First-principles data

| Compound | Symmetry | System | expt. | Method | Remark | Maximum zone-center phonon frequency (no LO-TO splitting) [cm-1] |
|---|---|---|---|---|---|---|
| BeMg3SeTe3 | Cm | - | - | PBEsol | without LO-TO splitting | 430 |
| CuO (cupric oxide) | P4_2/mmc | - | CuO (monoclinic tenorite, C2/c): highest zone-centre phonon 633.5 cm⁻¹ (powder, in situ Raman) | PET-OMAD-S (machine-learned potential) | without LO-TO splitting | 528 |
| Rb4MgP2 | R-3m | - | - | SevenNet-0 (machine-learned potential) | without LO-TO splitting | 429 |
| Li2SiSe3 | Imm2 | - | - | PBEsol | without LO-TO splitting | 474 |
| Pb3Hg2Se3Te2 | Cm | - | - | PET-OMat-S (machine-learned potential) | without LO-TO splitting | 147 |
| Ba2ZrGeO6 | P4/mmm | - | - | MACE-MPA-0 (machine-learned potential) | without LO-TO splitting | 668 |
| Ta2VN3 | Ima2 | - | - | PET-OMat-S (machine-learned potential) | without LO-TO splitting | 704 |
| Lu3LiAl2 | P4/mmm | - | - | PBEsol | without LO-TO splitting | 317 |
| ordered Hg0.5Zn0.5Se | P3m1 | - | - | PET-OMAD-S (machine-learned potential) | without LO-TO splitting | 220 |
| LaNi2Si2 | I4/mmm | - | - | PBEsol | without LO-TO splitting | 342 |
| ordered Ga0.5Al0.5Te | Pnma | - | - | PET-OMat-S (machine-learned potential) | without LO-TO splitting | 349 |
| V2CSn MAX phase | P63/mmc | - | - | SOGGA11 | without LO-TO splitting | 633 |
| BaVNiP2 | I-4m2 | +0.8% (110) biaxial strain | - | PBEsol | without LO-TO splitting | 416 |
| Ta2Nb3Ge | R-3m | - | - | PBEsol | without LO-TO splitting | 366 |
| Cu3PSe4 (copper selenophosphate) | P-43m | -1% (001) biaxial strain | - | SevenNet-l3i5 (machine-learned potential) | without LO-TO splitting | 275 |
| L12 AgCu3 | Pm-3m | - | - | HSEsol | without LO-TO splitting | 221 |